[HSE06] Pr2MoB2O9 (P-1, triclinic): density = 4.95 g/cm³, energy above competing phases = 6 meV/atom
[ensemble Monte Carlo (on r²SCAN's valleys corrected by HSE06)] BeSiS3 (I-42d), bands: hse06, direction: fastest, kelvin: 300, field: 20, length: 50: electron mobility along the field by Monte Carlo = 340 cm²/(V s)
[r²SCAN+rVV10] Cd2In6Sn2AsP9 (P2, monoclinic): Debye mean of the sound speeds = 2.84 km/s, highest sound speed in any direction = 5.09 km/s, lowest sound speed in any direction = 2.04 km/s, acoustic impedance of a polycrystal = 23.3 MRayl, least lattice thermal conductivity at 300 K by Cahill's model = 0.59 W/(m K)
[r²SCAN] CaLaO2 (Fd-3m, cubic): shear modulus = 67 GPa, Young's modulus = 170 GPa
[r²SCAN+rVV10, without spin-orbit coupling, at 300 K] NaBiSe2 (C2/c): density-of-states mass of the electrons = 1.30 mₑ, density-of-states mass of the holes = 0.61 mₑ
[r²SCAN+rVV10] BiIn4Te3 (Pm-3m, cubic): volume = 29.7 Å³ per atom
[r²SCAN] ZnGeN2 (I-42d, tetragonal): electronic permittivity by r2SCAN = 5.62
[r²SCAN] Tm2O3 (R-3c): volume = 13.7 Å³ per atom [measured: Tm2O3 (Ia-3): volume 14.43 Å³/atom (diffraction)]
[r²SCAN] Ba4NiO5 (P4/nmm, tetragonal): largest atomic moment = 1.52 μB, magnetisation = 0.00 T, lead of parallel spins over the best other order = -24 meV per magnetic atom
[r²SCAN+rVV10] Mg2GeSiAs4 (I-4, tetragonal): volume = 23.8 Å³ per atom
[r²SCAN] Li3InP2 (P42/nmc, tetragonal), (001) face: surface energy = 0.58 J/m²
[r²SCAN] CoCrO3 (R-3, rhombohedral): density = 5.86 g/cm³, energy above competing phases = 22 meV/atom, cohesive energy = 5.21 eV/atom
[r²SCAN] Sc3Si2B4 (P-62m), spin-orbit: if heavy: phonon-limited resistivity at 300 K along the best direction in r2SCAN, with any correction for spin-orbit coupling = 9.26 μΩ cm, ratio of the highest to the lowest resistivity by direction in r2SCAN, with any correction for spin-orbit coupling = 1.51, phonon-limited resistivity at 77 K by Ziman's formula = 0.45 μΩ cm, rise of the phonon-limited resistivity with temperature at 300 K in r2SCAN, with any correction for spin-orbit coupling = 0.482 % per K, Drude lifetime of the electrons at 300 K in r2SCAN, with any correction for spin-orbit coupling = 24.3 fs, plasma energy in r2SCAN, with any correction for spin-orbit coupling = 4.39 eV
[phonons alone in r²SCAN, at 300 K] RbAgAu4 (Cmmm, orthorhombic): mean free path of electrons at 300 K in r2SCAN = 14.5 nm
[Boltzmann transport at a constant relaxation time (r²SCAN's bands fitted to HSE06's, with spin-orbit coupling)] HfMoTe2S2 (P-3m1, trigonal), temperature: 300, bands: hse06, doping: 20: Seebeck coefficient with 10²⁰ holes per cm³ at 300 K from the bands alone = 116 μV/K, conductivity mass with 10²⁰ holes per cm³ at 300 K = 1.14 mₑ, complexity factor with 10²⁰ holes per cm³ at 300 K = 1.4, peak power factor with holes at 300 K for 10 fs = 4.9 μW/(cm K²), peak power factor with holes at 300 K for 10 fs along the best axis = 7.3 μW/(cm K²), ratio of the best axis's peak power factor with holes at 300 K to the worst axis's at that doping = 1000
[r²SCAN] WAl (P4/nmm, tetragonal): volume = 15.3 Å³ per atom
[r²SCAN] TiTaN2 (P63/mmc, hexagonal): computed band gap = 0.00 eV
[r²SCAN] Y3O (R-3c): density = 5.04 g/cm³, energy above competing phases = 99 meV/atom, cohesive energy = 5.31 eV/atom, states at Fermi level = 0.81 per eV per atom
[r²SCAN] Gd2O3 (C2/m): bulk modulus = 141 GPa [measured: Gd2O3 (cubic C-type, Ia-3): bulk modulus 134 GPa (pressure derivative fixed at 4)]
[full matrix elements in PBEsol, on HSE06's bands] cubic BP: hole mobility from full matrix elements = 1100 cm²/(V s)
[r²SCAN] RbTiO(NO3)3 (P21, monoclinic): electronic permittivity = 2.65
[Boltzmann equation in the hybrid HSE06] LaMoO3 (Pnma, orthorhombic), temperature: 300: mean width of the phonons, as a share of their frequency, at 300 K by the Boltzmann equation in HSE06 = 2.30 %, share of the lattice thermal conductivity that is tunnelling between modes at 300 K by the Boltzmann equation in HSE06 = 7.00 %
[anisotropic Eliashberg theory in r²SCAN] ZrNb6 (R-3, rhombohedral): superconducting temperature by anisotropic Eliashberg theory in r2SCAN = 19.4 K [measured: ZrNb6 (phase not stated): superconducting temperature 10.8 K]
[r²SCAN] ordered RuGe0.5Si0.5 (P21, monoclinic), temperature: 600, carriers: holes, doping: 19: ratio of the best axis's peak power factor with holes at 600 K by AMSET to the worst axis's at that doping = 1.3, peak figure of merit with holes at 600 K for an assumed lattice = 0.63, holes' deformation potential = 1.5 eV, electronic permittivity, as AMSET was given it = 37.7, static permittivity, as AMSET was given it = 53.9
[r²SCAN] Tl2Ca2O5 (Cmc21): formation energy = -1.89 eV per atom
[HSE06] GeRe2O6 (P42/mnm, tetragonal): computed band gap = 2.31 eV
[DD-r²SCANH with spin-orbit coupling] ZnGaRhO4 (Imma, orthorhombic): computed band gap = 3.69 eV
[r²SCANh] orthorhombic CdP2 (remark: without LO-TO splitting): highest zone-center phonon frequency = 474 cm⁻¹ [measured: CdP2 (P43212): highest zone-centre phonon 465.7 cm⁻¹ (single crystal, infrared reflectance)]
[r²SCAN] Pb6SiO8 (P31c, trigonal): net magnetic moment = 0.00 μB per atom
[r²SCAN+rVV10] RaCdSiS4 (Ama2, orthorhombic): hydrostatic piezoelectric coefficient = 5.3 pC/N, least principal strain coefficient in a field along the polar axis = -1.5 pC/N, largest piezoelectric shear coefficient = 10.0 pC/N, largest coupling of a shear thickness vibration = 2.8 %
[PBEsol, with the gap widened to HSE06's] r-BN (R3m, rhombohedral), carriers: holes: electronic permittivity with the gap widened to HSE06's = 3.6, static permittivity with the gap widened to HSE06's = 4.8
[r²SCAN, quasi-harmonic to first order] B3O3N (R32, rhombohedral): mean linear thermal expansion at 300 K by r2SCAN = 9.1 10⁻⁶/K, mean linear thermal expansion from 300 to 1000 K by r2SCAN = 10.9 10⁻⁶/K, mean Grüneisen parameter at 300 K by r2SCAN = 0.47, thermal pressure coefficient at 300 K by r2SCAN = 0.95 MPa/K